[DFT-LDA] 2H-vanadium(IV) sulfide, sheet, 4-layer stack (remark: doubtful): vacuum work function = 6.20 eV
[DFT (PBEsol)] CSi3 [R3m], (11-20) surface, 9.9 Å film: specific surface energy = 0.97 J m⁻²
[DFT (PBEsol)] Ca2HfGeO6 [Fm-3m]: Poisson's ratio (Hill) = 0.301, isotropic aggregate VP = 7.105 km s⁻¹, aggregate shear-wave velocity VS = 3.791 km s⁻¹, Debye temperature from elastic constants = 554.2 K
[optB88-vdW] ordered Zr0.75Ti0.25O2 [I-42m, no. 121], neutral oxygen vacancy (3-fold site), 24-atom host supercell, chemical potentials taken from the elemental phases (remark: doubtful: it includes the strain energy of another functional's geometry): defect formation enthalpy ΔHf = 6.11 eV
[r2SCAN+D3(BJ)] aluminium arsenide, (110) surface plane, 6.0 Å thick layer: computed smallest direct gap = 0.866 eV [lab value: bulk AlAs (zincblende, F-43m): smallest direct gap = 3.02 eV (300 K)]
[DFT (PBE)] Cd1 S1 Se4 Zn4 [Imm2, no. 44], (100) surface plane, 6.1 Å thick layer: IP = 5.76 eV
[DFT (PBEsol)] B2 ZrRu, (110) surface plane, 9.1 Å thick layer: DOS within ~0.2 eV of EF = 0.770 states/eV per atom
[DFT-LDA] Al2 Ga1 N1 P2 [Imm2, no. 44], (100) surface plane, 7.2 Å thick layer: conduction band minimum below the vacuum level = 4.81 eV
[DFT (PBEsol)] Al1 Mo1 Ru2 [Fm-3m, no. 225], (110) surface plane, 6.4 Å thick layer: vacuum work function = 4.75 eV
[HSE06@PBE] Ca1 Mo2 O8 Pb1 [I-4, no. 82]: computed largest spacing between adjacent energy levels near the Fermi level = 4.159 eV, computed ε(lowest unoccupied) − ε(highest occupied) = 4.159 eV
[DFT (PBEsol)] Sn [Fm-3m], (111) surface, 8.2 Å film: specific surface energy = 0.43 J m⁻² [lab value: Sn (phase not stated): mean surface energy = 0.685 J/m² (at high temperature, zero creep)]
[RPBE] C1 Ge5 [Imm2, no. 44], (100) surface plane, 3.8 Å thick layer: conduction band minimum below the vacuum level = 3.84 eV
[DFT (PBE)] C1 Mo1 Ti1 [P3m1, no. 156]: lowest ω_opt(Γ) (< 0 if imaginary) = 171.7 1/cm
[LDA (VWN)] Hf2 Ir1 Si4 Ti1 [Pm, no. 6]: DOS within ~0.4 eV of EF = 0.479 states/eV per atom
[DFT (PBE)] ordered Sc0.6Al0.4N [Immm, no. 71], (010) surface plane, 4.4 Å thick layer: IP = 3.79 eV
[PET-OMat-S (machine-learned potential)] Ru2 Y5 [C2/c, no. 15]: formation energy = -0.33 eV per atom [lab value: formation enthalpy = -191 kJ/mol (give or take 0.032, by direct-synthesis calorimetry)]
[DFT (PBE)] yttrium hexaboride [Pm-3m, no. 221], (111) surface plane, 11.8 Å thick layer: specific surface energy = 1.35 J m⁻²
[DFT-LDA] 1T-titanium(IV) selenide [P-3m1, no. 164], sheet, 1 layer thick: DOS within ~0.2 eV of EF = 0.330 states/eV per atom
[DFT (PBE)] Al6 Mo1 Ti1 [P-1, no. 2]: mean atomic volume = 15.5 Å³ per atom
[DFT (PBEsol)] B2 Fe1 Ni1 [P21/m, no. 11], (010) surface plane, 9.1 Å thick layer (remark: doubtful): DOS within ~0.2 eV of EF = 0.452 states/eV per atom
[DFT-LDA] As1 B2 Cs2 O16 P3 Zn2 [P1, no. 1] (remark: doubtful): directionally averaged hole effective mass (harmonic mean) = 5.657 m_0
[MACE-MPA-0 (machine-learned potential)] Ge1 O6 Si2 [C2, no. 5], indium substituting for silicon, on 1 of 8 sublattice sites: substitutional energy = 6.06 eV
[r2SCAN meta-GGA] RuPd2NiGe2 [P-4m2], (001) surface, 19.5 Å film (remark: doubtful: it includes the strain energy of another functional's geometry): specific surface energy = 1.32 J m⁻²
[DFT (PBEsol)] Nb1 Pt1 Se6 Sn1, sheet: DOS within ~0.4 eV of EF = 0.383 states/eV per atom